crystal  symmetry  system  theory  remark  result  experiment
CaMn2Sb2  P-3m1, #164  +2% biaxial strain in the (0001) plane  DFT-r2SCAN  not the ground state  density of states within about 0.2 eV of the Fermi level 0.552 states/eV per atom; spin polarisation near the Fermi level -11.44 %; largest spin moment on one atom 4.036 μB  unstrained CaMn2Sb2 (trigonal CaAl2Si2-type, P-3m1): ordered moment = 2.8 μB (for Mn, neutron diffraction)
CaCoGe  P4/nmm  at 6 GPa  DFT-r2SCAN  -  density of states within about 0.2 eV of the Fermi level 0.566 states/eV per atom  -
ZrCu3S4  P-43m, #215  -  LDA (VWN)  -  density of states within about 0.2 eV of the Fermi level 1.026 states/eV per atom  -
CaCoIn2  Cmcm  -  DFT-r2SCAN  -  density of states within about 0.2 eV of the Fermi level 0.759 states/eV per atom  -